Crystal	Symmetry	Case	Functional	Remark	Result	measured
AlBAs2	P-4m2	+1.6% uniaxial strain parallel to [001]	PBEsol on HSE06 bands with spin–orbit coupling	-	orientation-averaged electron mobility at 300 K 238.2 cm²/Vs; electron mobility along the stress direction at 300 K 319.1 cm²/Vs; μ_n (⊥ stress, avg., 300 K) 197.8 cm²/Vs; μ_p at 300 K (isotropic average) 962.6 cm²/Vs; average hole mobility perpendicular to the stress at 300 K 1025 cm²/Vs	-
wurtzite ZnS	P63mc	+4.5% shear strain between [0001] and [11-20]	PBEsol on HSE06 bands with spin–orbit coupling	-	orientation-averaged electron mobility at 300 K 432.8 cm²/Vs; μ_p at 300 K (isotropic average) 52.20 cm²/Vs	unstrained ZnS (cubic, F-43m): electron mobility 165 cm²/(V s) (300 K), hole mobility 0.001 m²/(V s) (298 K)
3R-MoSe2	-	-	PBEsol on HSE06 bands with spin–orbit coupling	-	orientation-averaged electron mobility at 300 K 153.7 cm²/Vs; μ_e,ab (300 K) 140.9 cm²/Vs; electron mobility (∥ c, 300 K) 179.3 cm²/Vs; electron mobility along the stress direction at 300 K 140.9 cm²/Vs; μ_n (⊥ stress, avg., 300 K) 160.1 cm²/Vs; μ_p at 300 K (isotropic average) 189.8 cm²/Vs	MoSe2 (P63/mmc): electron mobility 15 cm²/(V s) (298 K, n-type), electron mobility 175 cm²/(V s) (single crystal, in the basal plane, 295 K, Hall mobility, Hall effect)
GaAl2N3	Immm	-0.75% biaxial strain in the (010) plane	PBEsol on HSE06 bands with spin–orbit coupling	-	orientation-averaged electron mobility at 300 K 516.3 cm²/Vs; average electron mobility μ_e parallel to the strain plane at 300 K 453.6 cm²/Vs; electron mobility perpendicular to the strained plane at 300 K 641.8 cm²/Vs; μ_p at 300 K (isotropic average) 138.3 cm²/Vs; mean μ_p within the strained plane at T = 300 K 173.8 cm²/Vs; μ_p normal to the strained plane at 300 K 67.14 cm²/Vs	-
AlBP2	R3m	under an applied pressure of 6 GPa	PBEsol on HSE06 bands with spin–orbit coupling	doubtful	orientation-averaged electron mobility at 300 K 556.6 cm²/Vs; μ_e,ab (300 K) 465.7 cm²/Vs; electron mobility (∥ c, 300 K) 738.6 cm²/Vs; μ_p at 300 K (isotropic average) 346.5 cm²/Vs; μ_h,ab (300 K) 464.3 cm²/Vs; μ_h,c (300 K) 110.7 cm²/Vs	-
MgAl2GeN4	I-4	-	PBEsol on HSE06 bands with spin–orbit coupling	-	orientation-averaged electron mobility at 300 K 574.2 cm²/Vs; μ_e,ab (300 K) 622.0 cm²/Vs; electron mobility (∥ c, 300 K) 478.5 cm²/Vs; μ_p at 300 K (isotropic average) 13.19 cm²/Vs; μ_h,ab (300 K) 15.32 cm²/Vs; μ_h,c (300 K) 8.927 cm²/Vs	-
ScGaAlN3	I4mm	+0.8% uniaxial strain parallel to [001]	PBEsol on HSE06 bands with spin–orbit coupling	-	orientation-averaged electron mobility at 300 K 232.0 cm²/Vs; electron mobility along the stress direction at 300 K 1.241 cm²/Vs; μ_n (⊥ stress, avg., 300 K) 347.4 cm²/Vs; μ_p at 300 K (isotropic average) 176.7 cm²/Vs; hole mobility parallel to the applied stress at 300 K 78.37 cm²/Vs; average hole mobility perpendicular to the stress at 300 K 225.9 cm²/Vs	-
Si	C2/m	(001) in-plane biaxial strain of +3%	PBEsol on HSE06 bands with spin–orbit coupling	-	orientation-averaged electron mobility at 300 K 422.9 cm²/Vs; average electron mobility μ_e parallel to the strain plane at 300 K 574.5 cm²/Vs; electron mobility perpendicular to the strained plane at 300 K 119.8 cm²/Vs; μ_p at 300 K (isotropic average) 2938 cm²/Vs; mean μ_p within the strained plane at T = 300 K 2389 cm²/Vs; μ_p normal to the strained plane at 300 K 4037 cm²/Vs	Si (phase not stated): hole mobility 500 cm²/(V s) (300 K, doping 1e15 cm-3); unstrained Si (Fd-3m): electron mobility 1450 cm²/(V s) (bulk)